Within r2SCAN, Y2IrSi (No. 38) is found to have a mean atomic volume of 22.0 Å3/atom.
CsGd(SO4)2 (caesium gadolinium sulfate) (No. 147) was studied in r2SCAN, where its mean atomic volume equals 18.1 Å3/atom.
Mg2Pd3As2 (C2/m) was studied in r2SCAN, where its mean atomic volume equals 16.9 Å3/atom.
Rb3NaCa2F9 (No. 164) was studied in r2SCAN, where its mean atomic volume equals 17.5 Å3/atom.
Within r²SCAN+U, FeP2O7 (No. 9) is found to have a mean atomic volume of 12.9 Å3/atom.
Within r2SCAN, K4Cu3Cl10 (No. 139) is found to have a mean atomic volume of 23.5 Å3/atom.
Within r²SCAN+rVV10, graphite (carbon) (No. 194) is found to have a mean atomic volume of 8.7 Å3/atom. When C (P63/mmc) is measured, the volume is 8.82 Å³/atom (diffraction).
RhPtAl2 (No. 139) was studied in r2SCAN, where its mean atomic volume equals 13.8 Å3/atom.
Within r2SCAN, La2Pd4PtGe3 (No. 115) is found to have a mean atomic volume of 19.6 Å3/atom.
Within r²SCAN+U, CuPdP2O7 (No. 5) is found to have a mean atomic volume of 12.0 Å3/atom.
Within r2SCAN, L12 uranium trialuminide is found to have a mean atomic volume of 19.7 Å3/atom. As measured, it has a volume of 19.23 Å³/atom (diffraction).
Within r2SCAN, Au5Cd8 (I-43m) is found to have a mean atomic volume of 19.2 Å3/atom.
IrPd4Zn5 (No. 123) was studied in r2SCAN, where its mean atomic volume equals 13.8 Å3/atom.
Within r2SCAN, CsFeIO6 (P312) is found to have a mean atomic volume of 16.9 Å3/atom.
Sr2Ag3In (No. 8) was studied in r2SCAN, where its mean atomic volume equals 26.6 Å3/atom.
AgOF2 (C2) was studied in r²SCAN+rVV10, where its mean atomic volume equals 16.4 Å3/atom.
Ca2Pd6InB (No. 12) was studied in r2SCAN, where its mean atomic volume equals 18.8 Å3/atom.
Within r2SCAN, La3Ni2Ir7 (No. 166) is found to have a mean atomic volume of 17.7 Å3/atom.
Within r2SCAN, Pt2RhGa (No. 123) is found to have a mean atomic volume of 14.5 Å3/atom.
Within r2SCAN, NiFe2Se4 (No. 8) is found to have a mean atomic volume of 18.5 Å3/atom.
Within r2SCAN, SrAgGa2 (R-3m) is found to have a mean atomic volume of 24.0 Å3/atom.
Within r²SCAN+rVV10, GeSb3Se6 (No. 146) is found to have a mean atomic volume of 30.0 Å3/atom.
Within r2SCAN, SrPdPtGe2 (No. 129) is found to have a mean atomic volume of 19.7 Å3/atom.
BaLaAuTe2S (No. 63) was studied in r²SCAN+rVV10, where its mean atomic volume equals 30.3 Å3/atom.
Rb2TiCl2F4 (No. 12) was studied in r2SCAN, where its mean atomic volume equals 21.2 Å3/atom.
Within r2SCAN, Ni12ZnSn3 (No. 123) is found to have a mean atomic volume of 12.2 Å3/atom.
Ca3Ag (No. 63) was studied in r2SCAN, where its mean atomic volume equals 34.3 Å3/atom.
C10H8Cl2O3 (No. 9) was studied in r²SCAN+rVV10, where its mean atomic volume equals 10.6 Å3/atom. As measured, C10H8Cl2O3 (Cc) has a volume of 11.42 Å³/atom (294 K, diffraction).
Within r²SCAN+rVV10, CsCuHg2Cl8 (No. 2) is found to have a mean atomic volume of 28.4 Å3/atom.
Within r2SCAN, BiCu3O6 (No. 65) is found to have a mean atomic volume of 11.2 Å3/atom.
LiAlTeSe (No. 9) was studied in r²SCAN+rVV10, where its mean atomic volume equals 26.1 Å3/atom.
Li3Mn2Cr2O8 (No. 2) was studied in r²SCAN+U, where its mean atomic volume equals 9.4 Å3/atom.